KPbBr3 [Amm2] was studied in DFT-PBEsol, where its energy of formation equals -1.35 eV per atom.
InSnSr [P6<sub>3</sub>/mmc, no. 194] was studied in WC (remark: doubtful: it includes the strain energy of another functional's geometry), where its energy of formation equals -0.56 eV per atom.
Al<sub>3</sub>Ga<sub>2</sub>In<sub>3</sub>N<sub>7</sub>P [Cm, no. 8] was studied in vdW-DF, where its energy of formation equals -0.61 eV per atom.
Within PET-OMAD-S (machine-learned potential), CdMgS<sub>4</sub>Zn<sub>2</sub> [R3m, no. 160] is found to have an energy of formation of -0.90 eV per atom.
Within MACE-MPA-0 (machine-learned potential), AlAuSn<sub>2</sub> [P-3m1, no. 164] is found to have an energy of formation of -0.11 eV per atom.
Within DFT-PBE, ReW<sub>4</sub> [C2/m, no. 12] is found to have an energy of formation of 0.05 eV per atom.
Pb<sub>3</sub>SnTe<sub>4</sub> [Pm-3m, no. 221] was studied in r²SCAN+rVV10, where its energy of formation equals -0.44 eV per atom.
ReSTe [F-43m, no. 216] was studied in DFT-PBE (remark: doubtful: it includes the strain energy of another functional's geometry), where its energy of formation equals -0.37 eV per atom.
Within r²SCAN+D3(BJ), AlAs<sub>4</sub>GaIn<sub>2</sub> [P-42m, no. 111] (remark: doubtful: it includes the strain energy of another functional's geometry) is found to have an energy of formation of -0.43 eV per atom.
GeS<sub>2</sub>Se<sub>2</sub>Si [P1, no. 1] was studied in DFT-PBEsol (remark: doubtful: it includes the strain energy of another functional's geometry), where its energy of formation equals -0.39 eV per atom.
Within DFT-PBE, F<sub>6</sub>K<sub>2</sub>Ni [Fm-3m, no. 225] is found to have an energy of formation of -2.23 eV per atom. In the lab, it shows a formation enthalpy of -1963 kJ/mol (at 298 K, by solution calorimetry).
Al<sub>6</sub>As<sub>3</sub>Ga<sub>4</sub>In<sub>2</sub>P<sub>9</sub> [P1, no. 1] was studied in DFT-r2SCAN (remark: doubtful: it includes the strain energy of another functional's geometry), where its energy of formation equals -0.57 eV per atom.
TaV3Zr4C4N4 [P3m1] was studied in DFT-PBE (remark: doubtful: it includes the strain energy of another functional's geometry), where its energy of formation equals -0.61 eV per atom.
ClIn<sub>2</sub>N [Pmn2<sub>1</sub>, no. 31] was studied in DFT (LDA) (remark: doubtful: it includes the strain energy of another functional's geometry), where its energy of formation equals -0.27 eV per atom.
Within SevenNet-l3i5+D3(BJ) (machine-learned potential), In4TeSeS2 [Cm] is found to have an energy of formation of -0.49 eV per atom.
SiCO4 [C2221] was studied in MACE-MPA-0 (machine-learned potential), where its energy of formation equals -1.96 eV per atom.
Within DFT (LDA), Au2AgSn3 [P-6m2] (remark: doubtful: it includes the strain energy of another functional's geometry) is found to have an energy of formation of -0.14 eV per atom.
Al<sub>9</sub>GaIn<sub>2</sub>N<sub>12</sub> [P31m, no. 157] was studied in PET-MAD-S 1.6 (machine-learned potential), where its energy of formation equals -1.26 eV per atom.
CoRu<sub>3</sub> [Pm-3m, no. 221] was studied in AM05 (remark: doubtful: it includes the strain energy of another functional's geometry), where its energy of formation equals 0.15 eV per atom.
TiVSi4 [Amm2] was studied in revPBE, where its energy of formation equals -0.39 eV per atom.
orthorhombic BaCaTiRuO6 [#47] was studied in MACE-MPA-0 (machine-learned potential), where its energy of formation equals -2.54 eV per atom.
Within DFT-r2SCAN, MoSTe<sub>3</sub>W [C2/m, no. 12] (remark: doubtful: it includes the strain energy of another functional's geometry) is found to have an energy of formation of -0.34 eV per atom.
Within PBE+SOC, Cs<sub>2</sub>F<sub>6</sub>Sn [P-3m1, no. 164] (remark: doubtful: it includes the strain energy of another functional's geometry) is found to have an energy of formation of -2.85 eV per atom.
Cl<sub>6</sub>CsK<sub>5</sub> [C2/m, no. 12] was studied in PET-OMat-S (machine-learned potential), where its energy of formation equals -2.09 eV per atom.
HfN<sub>4</sub>O<sub>4</sub>W<sub>2</sub>Zr [P1, no. 1] was studied in DFT-PBEsol, where its energy of formation equals -1.85 eV per atom.
2H-SZn was studied in DFT-PBEsol, where its energy of formation equals -0.81 eV per atom. Measurements on SZn (phase not stated) find a formation enthalpy of -206 kJ/mol, or -1.068 eV/atom (298 K).
Ge<sub>2</sub>NiPd [Pmm2, no. 25] was studied in DFT-PBE, where its energy of formation equals -0.27 eV per atom.
Within DFT-PBEsol, Au<sub>5</sub>Eu [P6/mmm, no. 191] is found to have an energy of formation of -0.44 eV per atom.
Within PET-OMAD-S (machine-learned potential), Ta4NbVN6 [P-6] is found to have an energy of formation of -1.27 eV per atom.
Within DFT (LDA), a two-dimensional (2D) nanosheet of BiInSb<sub>2</sub>Te<sub>6</sub> [Cm, no. 8] (thickness 1 layer) (remark: doubtful: it includes the strain energy of another functional's geometry) is found to have an energy of formation of -0.11 eV per atom.
NbP [I4<sub>1</sub>md, no. 109] was studied in DFT-PBE (remark: doubtful: it includes the strain energy of another functional's geometry), where its energy of formation equals -1.03 eV per atom.
Within revPBE, cubic AsB [F-43m, no. 216] (remark: doubtful: it includes the strain energy of another functional's geometry) is found to have an energy of formation of -0.02 eV per atom.